First-principles data

Calculations on tetragonal TiNbC<sub>2</sub> in P4/mmm with DFT (PBEsol) yield a density of electronic states g(E) within roughly 0.4 eV on either side of the Fermi level of 0.298 states/eV per atom.

Calculations on rhombohedral Hf<sub>2</sub>Ti<sub>6</sub>C<sub>5</sub> in R-3m with revTPSS (remark: doubtful: it includes the strain energy of another functional's geometry) yield an E<sub>f</sub> of -0.9 eV/atom.

Calculations on P substituting for As in cubic BAs in F-43m (1 in 27) with SevenNet-l3i5 (machine-learned potential) yield a ΔE<sub>sub</sub> of -0.8 eV.

Calculations on orthorhombic TaW<sub>2</sub> (001) in Fmmm (6.7 Å thick) with EAM (force field) yield a surface formation energy of 2.5 J m-2.

With HSE06 hybrid DFT, we obtain for orthorhombic ordered Zr<sub>0.5</sub>Ti<sub>0.5</sub>O<sub>2</sub> (100) in Pmn2<sub>1</sub> (3.9 Å thick) a calculated VBM–CBM gap of 5.9 eV. In the lab, bulk Zr0.5Ti0.5O2 (alloy, Pbcn) shows a band gap of 3.65 eV (diffuse reflectance at room temperature).

With DFT-LDA, we obtain for a two-dimensional crystal of monoclinic ordered W<sub>0.5</sub>Mo<sub>0.5</sub>S<sub>2</sub> in Pm (1 ML) a valence band maximum below the vacuum level of 6.1 eV.

Calculations on monoclinic Fe<sub>3</sub>Co<sub>2</sub>Ni in P2/m with r2SCAN meta-GGA yield a magnetic moment of 2.2 μB per atom.

Calculations on CoMg4O5 in Immm with rigid-ion Morse (force field) yield a bulk modulus K of 167 GPa.

With r2SCAN meta-GGA, we obtain for a two-dimensional crystal of orthorhombic CdSn<sub>3</sub>O<sub>4</sub> in Amm2 (1 ML) (remark: doubtful: it includes the strain energy of another functional's geometry) an E<sub>f</sub> of -1.2 eV/atom.

With DFT (PBEsol), we obtain for orthorhombic TaW (100) in Cmmm (9.6 Å thick) a surface formation energy of 3.8 J m-2.

Calculations on orthorhombic La<sub>2</sub>ScS<sub>3</sub> in Immm with SevenNet-l3i5 (machine-learned potential) yield a V/N of 23 Å³ per atom.

Calculations on HT-clinoenstatite magnesium metasilicate (001) (9.8 Å thick) with HSE06@PBE yield an electron affinity of 2.7 eV.